Computed values

perovskite NaMoO₃; r2SCAN; formation energy -2.19 eV/atom
monoclinic SrLaCuMnO₆ (Cm); r2SCAN; formation energy -2.41 eV/atom
cubic KMoO₃ (Pm-3m); r2SCAN; formation energy -2.23 eV/atom
rutile germanium dioxide; r2SCAN; formation energy -1.82 eV/atom; vs observed: formation enthalpy = -580.1 kJ/mol (298.15 K)